DFT results

We ran PBEsol on ordered MgMnTe1.5Se0.5 [Fmm2] (remark: not the ground state) and found that its net moment is 1.25 μB/atom.
When TaNbMoCr(110) surface [F-43m] (6.6 Å thick film) is calculated with HSE06, the net moment is 0.71 μB/atom.
We ran HSE06 on NbMoAl6 [C2/m] and found that its net moment is 0.09 μB/atom.
We ran r2SCAN on V3Se4(110) surface [C2/m] (6.4 Å thick film) (remark: not the ground state) and found that its net moment is 1.00 μB/atom.
When the (101) surface of MnFe2Ni3 [P4/mmm] (7.2 Å film) is calculated with HSE06, the net moment is 2.06 μB/atom.
We ran PBEsol on Fr2MoOCl5(100) surface [I4mm] (10.9 Å thick film) and found that its net moment is 0.11 μB/atom.
We ran HISS on BiMnSe3(010) surface [P2_1/m] (7.3 Å thick film) and found that its net moment is 0.80 μB/atom.
When RhCo2Ni2Al5 [P4/mmm] is calculated with OFR2, the net moment is 0.08 μB/atom.
We ran PBEsol on the (110) surface of Zr2FePd [P4/mmm] (9.0 Å film) and found that its net moment is 0.06 μB/atom.
When Ti2RuFe2IrGa2 [P-4m2] is calculated with LDA, the net moment is 0.02 μB/atom.
We ran MS-PBEl on SrCaCoMoO6 [I-4] and found that its net moment is 0.10 μB/atom.
When CrPt3 [P6_3/mmc] is calculated with r2SCAN+rVV10, the net moment is 0.78 μB/atom. Experiment gives Cr0.25Pt0.75 (Pm-3m) a saturation moment per atom of 0.63 μB (spontaneous magnetization).
When thallium nickelate(001) surface [Pnma] (10.4 Å thick film) is calculated with PBEsol, the net moment is 0.06 μB/atom.
We ran PBEsol on TiAl7O12 [P1] and found that its net moment is 0.05 μB/atom.
When Cs2KCrBr6 [Fm-3m] is calculated with PBEsol, the net moment is 0.30 μB/atom.
When the (100) surface of inverse trirutile Cr2WO6 [P42/mnm] (9.1 Å film) is calculated with AM05 (remark: not the ground state), the net moment is 0.67 μB/atom.